Calculated properties

DFT-PBEsol run on PdHgS2 [P3m1] finished: density = 7.755 g/cm3, mean nearest-neighbour distance = 2.458 Å, lattice constant a = 3.573 Å, avg. NN distance at the Pd site (6 neighbors) = 2.406 Å
DFT-r2SCAN run on Ba2Ca2P2O [I4/mmm] finished: density = 3.985 g/cm3, mean nearest-neighbour distance = 2.697 Å, lattice constant a = 4.646 Å, unit-cell edge length c = 16.71 Å, avg. NN distance at the P site (9 neighbors) = 3.265 Å
DFT-r2SCAN run on Sr2Ni2Si5Ge [Amm2] finished: density = 4.843 g/cm3, mean nearest-neighbour distance = 2.491 Å, lattice constant a = 5.924 Å, length of lattice vector b = 5.933 Å, unit-cell edge length c = 9.865 Å, avg. distance from Si to its 4 NNs = 2.469 Å
DFT-HSE06 run on monoclinic BaSr3Ca4Sn4 [Pm, No. 6] finished: density = 3.974 g/cm3, mean nearest-neighbour distance = 3.317 Å, lattice constant a = 8.578 Å, length of lattice vector b = 5.208 Å, unit-cell edge length c = 9.685 Å, β (conventional cell) = 90.31 deg
DFT-r2SCAN run on PdAg2I6 [P-31m] finished: density = 6.242 g/cm3, mean nearest-neighbour distance = 2.808 Å, lattice constant a = 7.086 Å, unit-cell edge length c = 6.630 Å, avg. 1NN shell distance (I site) = 2.759 Å
DFT-r2SCAN run on PtCuAsS2 [Cmc21] finished: density = 7.546 g/cm3, mean nearest-neighbour distance = 2.290 Å, lattice constant a = 3.767 Å, length of lattice vector b = 15.83 Å, unit-cell edge length c = 5.872 Å, avg. distance from As to its 4 NNs = 2.412 Å [measured: a = 3.756, b = 15.876, c = 5.852 Å (diffraction, on the paper's own axes); PtCuAsS2 (daomanite, Ama2): density 7.57 g/cm³]
DFT-HSE06 run on orthorhombic InGa2AlAs4 [Amm2, No. 38] finished: density = 4.968 g/cm3, mean nearest-neighbour distance = 2.480 Å, lattice constant a = 4.092 Å, length of lattice vector b = 8.183 Å, unit-cell edge length c = 11.60 Å, avg. distance from In to its 4 NNs = 2.590 Å
DFT-r2SCAN run on WC-type ZrSe [P-6m2, No. 187] finished: density = 7.022 g/cm3, mean nearest-neighbour distance = 2.749 Å, lattice constant a = 3.580 Å, unit-cell edge length c = 3.625 Å, avg. NN distance at the Se site (6 neighbors) = 2.749 Å
DFT-r2SCAN run on Hf3Bi2 [R-3m] finished: density = 12.64 g/cm3, mean nearest-neighbour distance = 3.051 Å, lattice constant a = 6.293 Å, unit-cell edge length c = 21.91 Å, avg. NN distance at the Hf site (11 neighbors) = 3.119 Å
DFT-r2SCAN run on hexagonal Sn2Se [P6_3/mmc, No. 194] finished: density = 6.599 g/cm3, mean nearest-neighbour distance = 2.957 Å, lattice constant a = 3.775 Å, unit-cell edge length c = 12.90 Å, avg. NN distance at the Sn site (6 neighbors) = 3.119 Å
DFT-r2SCAN run on Sr2CdSe2F2 [P-4m2] finished: density = 5.147 g/cm3, mean nearest-neighbour distance = 2.564 Å, lattice constant a = 4.085 Å, unit-cell edge length c = 9.347 Å, avg. NN distance at the Sr site (4 neighbors) = 2.479 Å
DFT-r2SCAN run on orthorhombic Rh2CdPb3 [Fmmm, No. 69] finished: density = 11.12 g/cm3, mean nearest-neighbour distance = 2.831 Å, lattice constant a = 6.384 Å, length of lattice vector b = 9.309 Å, unit-cell edge length c = 9.444 Å, avg. NN distance at the Pb site (10 neighbors) = 3.101 Å
DFT-r2SCAN run on cubic CeO2, under biaxial strain of -4.5% in the (110) plane finished: density = 7.416 g/cm3, mean nearest-neighbour distance = 2.261 Å, minimum distance from O to its nearest neighbors = 2.261 Å, longest O bond length in the first coordination shell = 2.391 Å, out-of-plane strain normal to (110) = 5.142 % [measured: unstrained CeO2 (Fm-3m): density 7.28 g/cm³]
DFT-r2SCAN run on rhombohedral GaAl3As3P [R3m, No. 160] finished: density = 3.794 g/cm3, mean nearest-neighbour distance = 2.414 Å, lattice constant a = 7.954 Å, unit-cell edge length c = 9.741 Å, avg. NN distance at the P site (4 neighbors) = 2.395 Å
DFT-r2SCAN run on monoclinic Sn3Ge4C3 [Cm, No. 8] finished: density = 6.345 g/cm3, mean nearest-neighbour distance = 2.160 Å, unit-cell edge length c = 5.161 Å, β (conventional cell) = 102.7 deg
DFT-r2SCAN run on YCuGa5 [P4/mmm] finished: density = 6.651 g/cm3, mean nearest-neighbour distance = 2.654 Å, lattice constant a = 4.314 Å, unit-cell edge length c = 6.721 Å, avg. NN distance at the Cu site (8 neighbors) = 2.528 Å